Simulation summary

Formula, Symmetry, System, observed, Theory, Volume [Å³ per atom]
YbReMnSb2, P3m1, -0.75% uniaxial strain along [0001], -, GGA-PBE, 23.1
NaCl-type ZnS, -, -, "ZnS (16-layer polytype, P63mc): volume 19.78 Å³/atom (diffraction)", r²SCAN+D3(BJ), 15.9
β-GeBr4, -, under biaxial strain of +4.5% in the (001) plane, "unstrained GeBr4 (P21/c): volume 34.68 Å³/atom (93 K, diffraction)", rev-vdW-DF2, 36.5
Cs2NaLaCl6, P4/mmm, pressurized to 4 GPa, -, MACE-MPA-0 (machine-learned potential), 30.2
Hg5Se4Te, I-4m2, -, -, Stillinger-Weber (force field), 29.2
AgCuSe, Cmcm, -, AgCuSe (Pmmn): volume 17.57 Å³/atom (diffraction), PET-OMat-S+D3(BJ) (machine-learned potential), 18.6
PdPtNi2, R-3m, -, -, GGA-PBEsol, 12.9
Mn, Im-3m, -, "Mn (I-43m): volume 12.21 Å³/atom (298 K, diffraction)", MEAM (force field), 12.5